Crystal	Space group	Case	expt.	Functional	Remark	Calculated direct band gap [eV]
AlSc₂Y₂N₅	R3m	-	-	DFT-LDA	doubtful: the gap is so narrow that the bands may be crossed or inverted	0.935
lead metastannate (PbSnO₃)	R32	-	PbSnO3 (Fd-3m): band gap 2.8 eV (powder, UV-vis diffuse reflectance)	PBE+D3	-	1.408
ZnMg2N2	P-3m1	-	-	GGA-PBEsol	-	0.661
orthorhombic Ba2SiO4	Pnma	-	-	PBE+D4	-	4.988
InNaClI	P4/mmm	-	-	revPBE	-	1.627
3R-WS2	R3m	-	smallest direct gap 2.06 eV (3R, 77 K, A exciton transition energy, exciton binding not added)	DFT-LDA	-	1.967
GaSc₂N₃	P3̄m1	ε_biax = +1.2% in the (0001) plane	-	PBEsol0	-	3.902
ordered Sn₀.₅Si₀.₅O₂	P2	-	-	HSE03	-	4.281
Mg₃SSeTe	P3m1	-	-	GW (G0W0@PBE)	-	2.584
pyrochlore Y2Hf2O7	Fd-3m	-	-	WC	-	3.009
BaTiO3	Pm-3m	on the lattice of PbTiO3	unstrained BaTiO3 (Pm-3m): band gap 3.41 eV (thermal gap from high-temperature equilibrium conductivity (above 600 C), conductivity minimum vs PO2)	GGA-PBEsol	-	1.922
ordered AlSe₀.₅S₀.₅	P6̄m2	in the Ga₂SeS lattice	-	HSE06@PBE	-	2.870
ordered In₀.₅Ga₁.₅O₃	R3	ε_biax = +2.4% in the (0001) plane	In0.5Ga1.5O3 (alloy, monoclinic beta-Ga2O3 type (dominant), C2/m): band gap 4.55 eV (film)	HSE06@PBE	-	3.468
tungsten(VI) oxide (WO₃)	R3̄c	-	WO3 (P21/c): smallest direct gap 3.5 eV (direct optical gap, photoelectrochemical)	GW (G0W0@PBEsol)	-	1.137
Sn₂CdZnO₆	Cm	-0.75% uniaxial deformation along [001]	-	GGA-PBE	-	1.035
ordered GaTe₀.₅Se₀.₅	R3m	-	GaTe0.5Se0.5 (alloy, monoclinic, C2/m): band gap 1.8 eV (nanostructure, photoluminescence)	PBE+D3(BJ)	-	0.311